## Pb$_2$BrClF$_2$ (P4mm, #99)
r²SCAN results
shear modulus: 19 GPa
Young's modulus: 49 GPa

## Na$_2$FeCl$_4$ (Pbam, #55)
r²SCAN results
formation energy: -1.67 eV/atom

## La$_2$Cr$_2$O$_3$Se$_2$ (I4/mmm, #139)
r²SCAN results
density: 6.19 g/cm³
energy above competing phases: 57 meV/atom
cohesive energy: 5.62 eV/atom

## Fe$_5$O$_4$(BO$_3$)$_2$ (P1, #1)
r²SCAN+U results
volume: 12.4 Å³/atom

## Ra$_3$BiO$_3$Br$_3$ (P2$_1$/m, #11)
HSE results
calculated band gap: 4.69 eV

## Cs$_2$Nb$_3$Tc$_3$S$_6$ (Pm, #6)
PBEsol, fully quasi-harmonic results
mean linear thermal expansion at 300 K in the full quasi-harmonic approximation by PBEsol: 28.5 10⁻⁶/K

## Cs$_4$CaNi$_3$F$_{12}$ (R$\bar{3}$m, #166)
r²SCAN+U results
volume: 16.8 Å³/atom

## CaBeH$_4$ (Cmcm, #63)
HSE results
calculated band gap: 4.67 eV

## CsNa5As2 (P-3m1)
r²SCAN+rVV10 results
formation energy: -0.48 eV/atom

## Ni$_2$Pd$_4$As$_3$ (Amm2, #38)
r²SCAN results
density: 9.82 g/cm³
cohesive energy: 4.14 eV/atom
states at Fermi level: 0.60 per eV per atom

## NaMnF$_5$ (Immm, #71)
r²SCAN+U results
formation energy: -2.69 eV/atom

## CsCaRh$_4$As$_4$ (P4/mmm, #123)
r²SCAN results
bulk modulus: 62 GPa

## Eu$_8$Cl$_{15}$F (Pm, #6)
r²SCAN+U, with Eu²⁺ and U = 5 eV results
position of the lowest empty 4f level by r2SCAN+U: 12.1 eV
position of the highest filled 4f level by r2SCAN+U: 1.7 eV

## manganese orthoborate (R32, #155)
r²SCAN+U results
volume: 10.4 Å³/atom
observed: Mn3(BO3)2 (Pnnm): volume = 10.44 Å³/atom (diffraction)

## CsNiI$_3$ (Pm$\bar{3}$m, #221)
r²SCAN+rVV10 results
calculated band gap: 0.34 eV
observed: CsNiI3 (P63/mmc): optical gap = 1.47 eV (powder, diffuse reflectance)

## Cs$_5$Sc$_2$Ga$_3$S$_{10}$ (C2/c, #15)
HSE results
formation energy: -1.44 eV/atom

## Rb$_3$LaI$_6$ (R3, #146)
r²SCAN results
volume: 54.2 Å³/atom

## KHg$_2$Cl$_3$ (P4/nmm, #129)
r²SCAN+rVV10 results
volume: 27.0 Å³/atom

## Ba$_3$InS$_4$Cl (I4/mcm, #140)
r²SCAN results
volume: 28.5 Å³/atom
observed: volume = 27.93 Å³/atom (296 K, diffraction)

## Na2Li4S3 (P4/nmm)
r²SCAN+rVV10 results
formation energy: -1.44 eV/atom

## CrCo (P4/mmm, #123)
GGA-PBE results
bulk modulus: 263 GPa

## manganite (manganese oxyhydroxide)
r²SCAN results
calculated band gap: 1.36 eV

## ZrBi (P63/mmc)
r²SCAN results
shear modulus: 38 GPa
Young's modulus: 100 GPa

## Nb2Co7Pt11 (P4/mmm)
r²SCAN results
net magnetic moment: 0.00 μB/atom

## RuReO$_4$ (I4$_1$md, #109)
r²SCAN results
remark: the magnetic order is undecided
net magnetic moment: 0.13 μB/atom

## LaAgOS (P4/nmm)
r²SCAN results
formation energy: -2.23 eV/atom

## NaBe$_2$AlTe$_4$ (Pc, #7)
r²SCAN+rVV10 results
formation energy: -0.55 eV/atom

## magnesium bromide chloride (P3m1, #156)
HSE06+D3 results
net magnetic moment: 0.00 μB/atom

## TlYI$_4$ (P$\bar{1}$, #2)
r²SCAN results
formation energy: -1.32 eV/atom

## Ca$_2$MnOsO$_6$ (P2$_1$/c, #14)
r²SCAN results
largest atomic moment: 3.07 μB
magnetisation: 0.10 T
size of the spin polarisation at Fermi level: 100 %
lead of parallel spins over the best other order: -163.3 meV per magnetic atom

## potassium sulphate (P6$_3$mc, #186)
r²SCAN results
volume: 16.8 Å³/atom
observed: K2SO4 (Pnma): volume = 15.50 Å³/atom (diffraction)

## arsenic(III) chloride (R$\bar{3}$, #148)
r²SCAN+D4 results
formation energy: -0.87 eV/atom